* 1T-SnSSe: r2SCAN+D3(BJ) hole mass (harmonic mean over directions) 0.669 m_e
* Y2Ni2Ga2O9 (Pbam): PBE+U lattice constant a 7.143 Å, lattice constant b 8.912 Å, lattice constant c 6.035 Å
* B20 cobalt monosilicide (P213): AM05 lowest optical phonon at the zone centre (negative if imaginary) 215.0 cm⁻¹
* PtCoSi (P3m1): MACE-MPA-0 (machine-learned potential) energy of formation -0.44 eV/atom
* cubic barium zirconate, ε = +2.25% along [001], all other strain components zero: DFT (r2SCAN) (remark: doubtful) hole mass (harmonic mean over directions) 1.318 m_e
* In2Ga6Te3Se5 (P3m1): vdW-DF-cx mean electron mass 0.07 m_e
* CoAg (P3m1), -0.5% (0001) biaxial strain: optB88-vdW net moment 0.81 μB/atom
* Nb2MoSi6 (C222), -2.25% (001) biaxial strain, out-of-plane dimension fixed: DFT (r2SCAN) calculated band gap 0.00 eV
* 2H-tungsten disulfide, -1.5% (0001) biaxial strain: optB88-vdW hole mass (harmonic mean over directions) 0.758 m_e, energy relative to the unstrained cell 7.637 meV/atom, mean in-plane stress, positive in tension -4.536 GPa; vs measured: WS2 (single layer, P63/mmc): hole mass = 0.39 m_e (monolayer, film, 300 K, parabolic fit of ARPES bands)
* GaSc4N5 (R-3m): PET-OMAD-S (machine-learned potential) bulk modulus 193 GPa
* BaSr2Hf3O9 (P4/mmm): DFT-PBE energy of formation -3.43 eV/atom
* 4H-tin disulfide (P63mc): PBE+D3(BJ) static permittivity 14.9; vs measured: SnS2 (P-3m1): static permittivity = 17.8 (in the basal plane, infrared reflectivity)
* TaNbCN (Cm), ε = +2.4% along [100], all other strain components zero: DFT (r2SCAN) density of states within about 0.2 eV of the Fermi level 0.535 states/eV per atom, mean Fermi velocity 3.325 10⁵ m/s
* In2Al4N3As3 (Cm): MACE-MPA-0 (machine-learned potential) bulk modulus 94 GPa
* Cu2PbO2 (C2/c): DFT-PBE volume 15.8 Å³/atom; vs measured: volume = 15.08 Å³/atom (diffraction)
* Lu2InGaO6 (P-6m2): DFT-PBE mean electron mass 0.33 m_e